Simulation summary

[HSE06+D3] InGaSe2 [No. 25], freestanding sheet, thickness 1 layer: computed band gap Eg = 2.45 eV
[LAK] Li2Ti2Pt2AlGa [No. 99]: computed band gap Eg = 0.00 eV
[HSE06 hybrid DFT] Sc5SbTe4 [No. 87], (001) facet, slab thickness = 8.7 Å: computed band gap Eg = 0.00 eV
[MVS] PbSnTe2 [R-3m], (11-20) surface, 11.2 Å film: computed band gap Eg = 0.20 eV
[PBEsol+D3(BJ)] Ag2GeS2Te [Imm2] (remark: doubtful: the gap is so narrow that the bands may be crossed or inverted): computed band gap Eg = 0.05 eV
[r2SCAN+rVV10] FeAl5 [No. 51], (001) facet, slab thickness = 20.8 Å: computed band gap Eg = 0.00 eV
[HSE06 hybrid DFT] TiRuRhZn [No. 216]: computed band gap Eg = 0.00 eV
[DFT-LDA] ZrNi5B2 [No. 71], (100) facet, slab thickness = 5.1 Å: computed band gap Eg = 0.00 eV
[HSE06 hybrid DFT] Ni2AgCuAl6 [No. 156], (11-20) facet, slab thickness = 8.2 Å: computed band gap Eg = 0.00 eV
[HSEsol] Fr2TaCl6 [No. 225]: computed band gap Eg = 0.00 eV
[r2SCAN+D3(BJ)+SOC] Nb2In [P21/m]: computed band gap Eg = 0.00 eV
[HSEsol+SOC] BaAl2Ti2O8 [No. 147]: computed band gap Eg = 6.51 eV
[r2SCAN meta-GGA] calcium pyrovanadate (Ca2V2O7) [No. 12]: computed band gap Eg = 3.61 eV [experiment: Ca2V2O7 (P-1): band gap 2.67 eV (powder, UV-visible absorption edge)]
[DFT-LDA] BaSrCa2Sb2O [I4mm]: computed band gap Eg = 0.57 eV
[HSE06 hybrid DFT] Ta2Nb2CN [P3m1], (11-20) surface, 6.2 Å film: computed band gap Eg = 0.00 eV
[N12-SX] Mg8Au3Sn2 [No. 65], (110) facet, slab thickness = 7.6 Å: computed band gap Eg = 0.00 eV
[DD-r2SCANH] Be2AlGaSi2N6 [No. 1]: computed band gap Eg = 6.84 eV
[DFT (PBEsol)] Cs2IBr3 [No. 8]: computed band gap Eg = 2.14 eV
[HISS] TlCdBr3 [No. 62], (010) facet, slab thickness = 8.2 Å (remark: doubtful: a label or description may not fit the structure that was computed): computed band gap Eg = 4.96 eV
[DFT-LDA] Ta4CoSi [No. 97], (100) facet, slab thickness = 12.2 Å: computed band gap Eg = 0.00 eV
[r2SCAN meta-GGA] Zn3S2Te [P3m1], (11-20) surface, 7.9 Å film: computed band gap Eg = 2.38 eV
[r2SCAN-L] Ag2CuIn4 [No. 12]: computed band gap Eg = 0.00 eV
[HSE06+D3(BJ)] Zr2SSe2Te [No. 8]: computed band gap Eg = 0.29 eV
[PBEsol+DMFT] VRhAs, thin (100)-oriented layer, ≈12 Å thick, As → P substitution at the outermost As sites: computed band gap Eg = 0.00 eV